Calculated properties

formula & space group & system & functional & volume per atom [A^3/atom] & observed \\
\hline
orthorhombic CsRbSc2O4 & No. 51 & - & r2SCAN+rVV10 & 15.2 & - \\
tetragonal BaMo4As3 & No. 123 & - & r²SCAN & 20.4 & - \\
chalcopyrite zinc germanium phosphide & No. 122 & - & HSE06+D3 & 19.4 & volume = 20.05 Å³/atom (diffraction) \\
orthorhombic Gd2Ni2Pb & No. 65 & - & r²SCAN & 21.2 & - \\
cubic Co4P6N12S & No. 217 & - & r²SCAN & 11.9 & - \\
rock salt scandium monosulfide & No. 225 & - & r²SCAN & 17.7 & volume = 17.23 Å³/atom (diffraction) \\
AcRu2Si2 & I4/mmm & - & GGA-PBE & 19.0 & - \\
rhombohedral Mg3Ti2O5 & No. 166 & - & r²SCAN & 9.3 & - \\
tetragonal Mo9Ge & No. 129 & - & r²SCAN & 15.5 & - \\
triclinic calcium magnesium metasilicate (CaMgSi2O6) & No. 2 & - & r²SCAN & 11.8 & CaMgSi2O6 (C2/c): volume = 10.98 Å³/atom (diffraction) \\
tetragonal CaCuN & No. 131 & - & r2SCAN+rVV10 & 15.0 & - \\
NaTa(BO3)2 & R-3 & - & r²SCAN & 10.9 & - \\
lucabindiite (KAs4O6Cl) & - & - & vdW-DF3-opt2 & 17.6 & volume = 17.68 Å³/atom (diffraction) \\
cubic Sr2HfSiO6 & No. 225 & - & r2SCAN+rVV10 & 11.5 & - \\
BaNiRuP2 & P4/nmm & - & r2SCAN+rVV10 & 19.0 & - \\
monoclinic Ba3Ni2F14 & No. 12 & - & r2SCAN+U & 14.4 & - \\
CaThGe3 & Pmmn & - & r²SCAN & 23.8 & - \\
Co2P3 & Cmc21 & no spin & r²SCAN & 12.6 & - \\
monoclinic Y4Pd4H & No. 8 & non-spin-polarized & r²SCAN & 19.9 & - \\
cubic PtCdSb & No. 216 & - & r²SCAN & 22.0 & - \\
kesterite copper zinc germanium sulfide & No. 82 & - & HSE06+D3 & 18.1 & - \\
tetragonal lithium nitridotungstate (Li6WN4) & No. 137 & - & r2SCAN+rVV10 & 9.7 & - \\
tetragonal YNi4Ge2 & No. 136 & - & r²SCAN & 13.9 & - \\
LiAuF6 & R-3 & - & r2SCAN+rVV10 & 11.6 & - \\